γ-Ga: calculated and measured properties

Volume: calculated: r²SCAN 18.25 Å³/atom; PBE 19.23 Å³/atom | lab: 18.63 Å³/atom (220 K, diffraction)